| Formula | Symmetry | Case | measured | Theory | Remark | Result |
|---|---|---|---|---|---|---|
| La2CrN2O2 | P-6m2 | at 3 GPa | - | MACE-MPA-0 (machine-learned potential) | - | volume 15 Å³/atom |
| As2SeTe2 | - | two-dimensional structure | - | BLYP | - | ionization energy 4.6 eV |
| InSbNi2O6 | R3 | +2% biaxial strain in the (0001) plane | unstrained InSbNi2O6 (trigonal corundum-related Ni3TeO6 type, R3): ordered moment 1.89 μB (for Ni, 1.7 K, neutron powder diffraction) | r²SCAN | - | largest spin moment on one atom 1.608 μB |
| cubic AlN | Fm-3m | - | AlN (F-43m): highest zone-centre phonon 646 cm⁻¹ (film, infrared spectroscopic ellipsometry) | LDA | without LO-TO splitting | top optical phonon 476 cm-1 |
| Ni6SbTe2 | I4mm | +2% biaxial strain in the (110) plane | - | PET-MAD-S 1.6 (machine-learned potential) | - | energy relative to the unstrained cell 5.636 meV/atom; mean in-plane stress, positive in tension 2.900 GPa |
| As4P3I3 | - | two-dimensional structure, biaxial strain ε∥ = +1% | - | HSE06@PBE | - | theoretical smallest direct gap 0.566 eV |
| monoclinic ordered Ta0.5Nb0.5O2 | P21/c | - | - | LAK | - | density of states within about 0.4 eV of the Fermi level 0.393 states/eV per atom |
| tetragonal Fe5Co4Pd | P4/mmm | (001) biaxial strain, ε = -1% | - | vdW-DF-C09 | - | theoretical band gap 0.0 eV |
| rhombohedral TiVC2 | R-3m | (11-20) biaxial strain, ε = -2% | - | GGA-PBE | - | strain normal to the (11-20) plane 1.142 % |
| tetragonal Hf2TiMoN4 | P4mm | external pressure of 6 GPa | - | GGA-PBEsol | - | density of states within about 0.2 eV of the Fermi level 0.469 states/eV per atom |
| SnO | P63mc | - | - | LDA | doubtful: it includes the strain energy of another functional's geometry | energy relative to the P4/nmm structure 481.4 meV/atom |
| fluorite-type BaCl2 | - | - | volume 32.95 Å³/atom (diffraction) | r²SCAN | - | volume 33 Å³/atom |
| hexagonal CrFeGe | P-62m | - | - | GGA-PBEsol | - | net moment 0.9 μB/atom |
| rhombohedral Sb2SSeTe | R3m | (0001) biaxial strain, ε = +1.5% | - | PBE+D3(BJ) | - | volume 27 Å³/atom |
| tetragonal Ga2AlAs3 | I-4m2 | - | - | revPBE | - | theoretical smallest direct gap 0.569 eV |
| tetragonal ordered CoGe0.4Si0.6 | P4/mmm | - | - | GGA-PBEsol | - | lattice constant a 2.750 Å; lattice constant c 14.61 Å; density 7.879 g/cm³; mean distance to the nearest neighbour 2.396 Å |